Within HSE06, tetragonal Ga2CuAg (I-4m2) is found to have a theoretical energy band gap of 0.00 eV. Zr5Pt3 (P-4m2) was studied in LAK, where its theoretical energy band gap equals 0.00 eV. In experiments on Zr5Pt3 (P63/mcm), the band gap is 0 eV (a metal, no gap).